AlB2-type CrB2 (space group P6/mmm), +1.5% biaxial strain in the (0001) plane | BEEF-vdW | density of electronic states g(E) within roughly 0.2 eV on either side of the Fermi level 0.729 states/eV per atom | Fermi-surface average of vF 2.864 10⁵ m/s | spin polarization near EF 50.89 % | highest spin moment of any atom 1.502 Bohr magnetons; vs observed: unstrained CrB2 (hexagonal C32 (AlB2-type), P6/mmm): ordered moment 0.5 μB (single crystal, for Cr, neutron scattering)
monoclinic C6H9N3S2 (space group #4), +2.4% biaxial strain in the (001) plane | rVV10 (remark: doubtful) | directionally averaged hole effective mass (harmonic mean) 5.958 m0